Calculated properties

Task: estimate the DFT (PBEsol) result for 3C-gallium phosphide (at 4 GPa).
Answer: volume 19 Å³/atom
In experiments on GaP (F-43m) at ambient pressure, the volume is 20.24 Å³/atom (diffraction).

Q: What does vdW-DF-cx give for LiPt6Pd (P4/mmm, #123) (-2% uniaxial strain along [001])?
A: The mean density of states in a window of roughly ±0.2 eV centred on EF is 1.060 states/eV per atom.

Q: What does DFT (PBEsol) give for C14 ScFe2 (P63/mmc, #194) (-3% biaxial strain in the (10-10) plane)?
A: The mean density of states in a window of roughly ±0.4 eV centred on EF is 0.993 states/eV per atom, the spin polarisation in the vicinity of the Fermi level is 0.50 %, the maximum local spin moment is 1.313 Bohr magnetons and the average in-plane stress (tensile positive) is -8.732 GPa.

Task: estimate the PBE+D3(BJ) result for hafnium ditelluride (P-3m1, #164).
Answer: unit-cell edge length a 3.879 Å, length of lattice vector c 6.537 Å, calculated density 8.454 g/cm³, average nearest-neighbor distance 2.869 Å, minimum distance from Hf to its nearest neighbors 2.869 Å and maximum first-shell Hf–neighbour separation r_max 2.869 Å
As measured, it has a = 3.951, c = 6.659 Å (CdI2 type).

Task: estimate the GFN1-xTB (tight binding) result for NbW2MoS8 (P-6m2).
Answer: volume 17 Å³/atom

Q: What does DFT (PBEsol) give for ZrTiVN3 (P3m1)?
A: The volume is 10 Å³/atom.

Task: estimate the MACE-MPA-0 (machine-learned potential) result for lanarkite (Pb2SO5).
Answer: volume 17 Å³/atom
As measured, it has a volume of 15.61 Å³/atom (diffraction).

Q: What does WC give for Ba2YCu3O8 (P4/mmm, #123) (-3% biaxial strain in the (001) plane, other dimensions held)?
A: The calculated band gap is 0.0 eV.

Q: What does DFT (PBEsol) give for ScVCd (I4mm, #107)?
A: The mean density of states in a window of roughly ±0.2 eV centred on EF is 0.769 states/eV per atom and the average electron speed at the Fermi level is 2.524 10⁵ m/s.

Q: What does r2SCAN meta-GGA give for ZnI2O6 (P21, #4) (-0.75% biaxial strain in the (001) plane)?
A: The E_strained − E_unstrained is 0.507 meV/atom and the average in-plane stress (tensile positive) is -0.488 GPa.

Q: What does DFT (PBE) give for ZrCu2Ag (Fm-3m, #225)?
A: The elastic constant C44 is 63.71 GPa, the Poisson's ratio (Hill) is 0.367, the isotropic aggregate VP is 4.473 km/s, the vt (polycrystal) is 2.051 km/s and the elastic-constant Debye temperature TD is 273.8 K.

Q: What does DFT (PBEsol) give for BaAl2ZrO6 (P4/mmm, #123)?
A: The hole effective mass mh* harmonically averaged over directions is 1.989 mₑ.

Task: estimate the CHGNet 0.3.0 (machine-learned potential) result for NaLiMn3O6 (C2) (+3% uniaxial strain along [100]).
Answer: volume 11 Å³/atom

Q: What does PW91 give for a 2D form of SnPtS4 (+2% biaxial strain in its plane)?
A: The electron affinity χ is 5.0 eV.

Q: What does DFT (PBE) give for Mg3Zn2O5 (R-3m, #166) (at 4 GPa)?
A: The volume is 10 Å³/atom.

Q: What does DFT (PBE) give for KLiTaNbO6 (R3, #146)?
A: The electron effective mass m* is 2.36 mₑ.

Q: What does DFT (PBE) give for Zn4ZrP2As2 (P4/mmm)?
A: The mean density of states in a window of roughly ±0.2 eV centred on EF is 0.170 states/eV per atom.

Task: estimate the GLLB-SC result for NaLiMg2F6 (Amm2) (-2% biaxial strain in the (100) plane).
Answer: calculated band gap 13.1 eV

Task: estimate the PBE+D3 result for θ-Al2O3 (C2/m) (-1% biaxial strain in the (001) plane).
Answer: hole effective mass mh* harmonically averaged over directions 3.896 mₑ

Task: estimate the r2SCAN meta-GGA result for K3TaO8 (I-42m) (-0.75% biaxial strain in the (001) plane).
Answer: lowest ω_opt(Γ) (< 0 if imaginary) 43.30 cm-1, mean clamped-ion dielectric constant 2.615, directionally averaged long-wavelength refractive index 1.617 and Δn (ne − no) 0.020

Task: estimate the rev-vdW-DF2 result for Ge4S2SeTe (Pm, #6) (+1% biaxial strain in the (001) plane).
Answer: electron effective mass m* 0.24 mₑ

Task: estimate the DFT (PBEsol) result for wurtzite cadmium telluride.
Answer: calculated density 5.831 g/cm³, average nearest-neighbor distance 2.809 Å, unit-cell edge length a 4.583 Å, length of lattice vector c 7.516 Å and average Te-site bond length (4 nearest neighbors) 2.810 Å
In the lab, it shows a density of 5.9 g/cm³ (wurtzite, 300 K) and a = 4.6, c = 7.5 Å (wurtzite).

Q: What does PBE+D3(BJ) give for bismuth telluride (R-3m, #166) (remark: without LO-TO splitting)?
A: The highest Γ-point phonon frequency is 141 cm-1.
In experiments on Bi2Te3 (R-3m), the highest zone-centre phonon is 134 cm⁻¹ (single crystal, 298 K, A1g Raman mode, bulk, Raman spectroscopy).

Q: What does DFT (PBEsol) give for Pb2ZrTiO6 (P4mm) (remark: doubtful)?
A: The electron effective mass m* is 0.83 mₑ.

Task: estimate the DFT (PBE) result for ZrNb5 (P2/m, #10) (+0.75% uniaxial strain along [010]).
Answer: unit-cell edge length a 2.931 Å, lattice parameter b 4.703 Å, length of lattice vector c 8.186 Å, calculated density 8.179 g/cm³, average nearest-neighbor distance 2.834 Å and minimum distance from Zr to its nearest neighbors 2.931 Å

Q: What does r2SCAN meta-GGA give for a sheet of V2S3Se (+1% biaxial strain in its plane) (remark: doubtful)?
A: The IP is 6.0 eV.

Task: estimate the DFT (PBE) result for EuSnN2 (P3m1, #156).
Answer: volume 18 Å³/atom

Task: estimate the DFT-LDA result for 2H-copper gallium oxide (P63/mmc, #194) (+0.5% biaxial strain in the (11-20) plane).
Answer: electron effective mass m* 0.48 mₑ

Q: What does SevenNet-0 (machine-learned potential) give for PrAlSn (I41md, #109) (remark: without LO-TO splitting)?
A: The highest Γ-point phonon frequency is 315 cm-1.

Q: What does DFT (PBEsol) give for Zr5SiN8 (R-3m, #166) (at 10 GPa) (remark: doubtful)?
A: The hole effective mass mh* harmonically averaged over directions is 0.589 mₑ.

Task: estimate the DFT (PBEsol) result for W2MoO9 (Cmmm, #65) (+3% biaxial strain in the (001) plane, other dimensions held).
Answer: calculated band gap 0.2 eV

Q: What does DFT (PBEsol) give for a 2D form of BiSbSe3?
A: The electron affinity χ is 5.0 eV.